DFT results

C2H2N2O in Pnma, at 2 GPa by GW (G₀W₀@HSE06) -> computed direct band gap 7.493 eV
Co5Ge in P-3m1, at 10 GPa by DFT (LDA) -> total magnetic moment per atom 1.1 Bohr magnetons per atom
VMnIrRh intermetallic in Pmmm, No. 47 by PBEsol+DMFT -> largest screened d-shell local moment in the paramagnetic phase 1.926 μ_B, highest instantaneous on-site magnetic moment of the d electrons 2.691 μ_B, effective mass enhancement 3.241
CoNiGe2Si2 in R3m, +3% biaxial strain in the (0001) plane by DFT (r2SCAN) -> strain perpendicular to the (0001) plane -2.118 %
AgCN in P6mm, No. 183 by rev-vdW-DF2 -> formation enthalpy 0.5 eV/atom [measured: AgCN (R3m): formation enthalpy = 146 kJ/mol (298 K, tabulated standard enthalpy)]
C6H10S2 in P21/c, -1.5% biaxial strain in the (001) plane by PET-OMAD-S+D3(BJ) (machine-learned potential) -> average volume per atom 10 A^3/atom
Si5Ge6C in P3m1, -0.75% uniaxial strain along [0001] by PET-OMat-S (machine-learned potential) -> energy relative to the unstrained structure 0.593 meV atom⁻¹, uniaxial tensile stress (negative in compression) -1.225 GPa
orthorhombic PbCsBr3 by PET-OMat-S (machine-learned potential) -> average volume per atom 41 A^3/atom [measured: volume = 39.66 Å³/atom (293 K, diffraction)]